DFT results

Within DFT (LDA), Hf1 W1 (110) in Pm-3m, #221 (slab thickness = 11.6 Å) (remark: doubtful: it includes the strain energy of another functional's geometry) is found to have a surface energy γ of 2.39 J/m^2.
The (100) facet of cuprostibite (Cu2Sb) (slab thickness = 4.0 Å) was studied in DFT-PBEsol, where its density of electronic states g(E) within roughly 0.2 eV on either side of the Fermi level equals 0.771 states/eV per atom.
Lu2SO2 in Ima2 was studied in rVV10, where its orientationally averaged effective hole mass (harmonic average) equals 1.771 m_0.
Within DFT (LDA), Ag1 Au3 In1 in P3m1, #156 (remark: doubtful: it includes the strain energy of another functional's geometry) is found to have a heat of formation of 0.04 eV per atom.
Ba1 Cu1 O3 Sr1 (100) in Pmmn, #59 (slab thickness = 7.4 Å) was studied in vdW-DF2, where its vacuum work function equals 1.39 eV.
Within DFT-PBE, spinel CuRh2S4 is found to have a heat of formation of -0.45 eV per atom.
Within PET-OMat-S (machine-learned potential), Co1 Fe1 Mn1 Ni1 (110) in Pmm2, #25 (slab thickness = 4.0 Å) is found to have a surface energy γ of 2.09 J/m^2.
Ge1 N4 Si2 in I-42d, #122 was studied in DFT-PBE, where its average volume per atom equals 10.4 Å^3/atom.
NaCl-type GdN (001) (slab thickness = 4.9 Å) was studied in PET-OMat-S (machine-learned potential), where its surface energy γ equals 0.71 J/m^2.
A Nb-for-W substitution (Nb_W) in Mo1 O6 W1 in P4mm, #99 (-1.5% biaxial strain in the (001) plane, 1/4 doping) was studied in DFT-PBE, where its a-axis lattice constant equals 5.251 Å, its unit cell dimension c equals 4.235 Å, its mean dopant–neighbour distance over the 5 closest atoms equals 1.921 Å and its lattice volume change on a per-atom basis equals 1.568 %.
K1 Na2 S4 Sb1 in I-42m, #121 was studied in r2SCAN+D3(BJ) (remark: doubtful), where its me* equals 0.93 m_0.
Within DFT-HSE06, α-GeSe in Pnma is found to have a calculated energy gap of 1.14 eV. As measured, it has a band gap of 1.13 eV (single crystal, room-temperature absorption).
In1 O3 Sc1 (001) in C2/m, #12 (slab thickness = 6.6 Å) was studied in DFT-PBEsol, where its ionization potential equals 6.53 eV.
Within DFT-PBE, a neutral vacancy on the Te sublattice (V_Te) (site 4 of 5) in Ge1 Sb2 Sn1 Te5 in Cm, #8 (36 atoms/cell) (remark: doubtful) is found to have a net spin magnetisation per cell of 0.493 Bohr magnetons and a highest spin magnetic moment among all atomic sites of 0.076 Bohr magnetons.
Within DFT (LDA), a neutral Ti vacancy in Hf3Ti2Ga3 in P63/mcm (32-atom cell) (remark: doubtful: the average over energy may be far from the value at the Fermi level itself, and can even change the other way) is found to have a density of electronic states g(E) within roughly 0.4 eV on either side of the Fermi level of 0.953 states/eV per atom.
Co (111) in Fm-3m, #225 (slab thickness = 10.2 Å) was studied in DFT-PBEsol, where its vacuum work function equals 5.11 eV. As measured, Co (fcc, Fm-3m) has a work function of 5 eV.
AlB2-type ThAl2 (11-20) (slab thickness = 11.0 Å) was studied in BLYP, where its density of electronic states g(E) within roughly 0.2 eV on either side of the Fermi level equals 0.713 states/eV per atom.
A Mo-for-W substitution (Mo_W) (site 2 of 2) in Nb1 S8 Ta1 W2 in Pmm2, #25 (site fraction 1/4) was studied in GFN1-xTB (tight binding), where its density of electronic states g(E) within roughly 0.4 eV on either side of the Fermi level equals 0.501 states/eV per atom.
A Ga-for-In substitution (Ga_In) (site 3 of 3) in Al1 In1 N2 in P3m1, #156 (site fraction 1/9) was studied in DFT-PBEsol, where its calculated max. energy gap near EF equals 0.620 eV and its calculated E_gap (HOMO-LUMO) equals 0.620 eV. In experiments on Al0.5In0.5N (alloy, wurtzite, P63mc), the optical gap is 2.56 eV (film, sputtered on sapphire, degenerate n-type 10^20-10^21 cm-3, Burstein-Moss shifted).
A Cl-for-Se substitution (Cl_Se) in Mg1 Pb1 S1 Se1 in R3m, #160 (25% Cl doping) was studied in B3LYP (remark: doubtful: the moment doesn't fit the electron count, so bands are partly filled on this k-mesh), where its calculated max. energy gap near EF equals 0.542 eV, its calculated E_gap (HOMO-LUMO) equals 0.000 eV, its net spin magnetisation per cell equals 0.750 Bohr magnetons and its highest spin magnetic moment among all atomic sites equals 0.069 Bohr magnetons.
A 2D sheet of Hf1 S4 Ti1 in P2/m, #10 (3-layer) was studied in PBE+D3(BJ), where its ionization potential equals 6.00 eV.
Ga1 In3 N4 (010) in Cm, #8 (slab thickness = 8.6 Å) was studied in PBEsol+D3(BJ), where its E_vac − E_CBM equals 4.71 eV.
S substituting for As (4-fold site) in In2Ga4N3As3 in Cm (16.7% S) was studied in r2SCAN+D3(BJ), where its calculated E_gap (HOMO-LUMO) equals 0.000 eV.
F2 I2 K1 Y1 in R3m, #160 was studied in PBE+D3(BJ), where its a-axis lattice constant equals 4.194 Å, its unit cell dimension c equals 32.09 Å, its mass per unit volume equals 4.278 g/cm^3, its mean nearest-neighbour distance equals 2.636 Å and its avg. interlayer spacing equals 10.70 Å.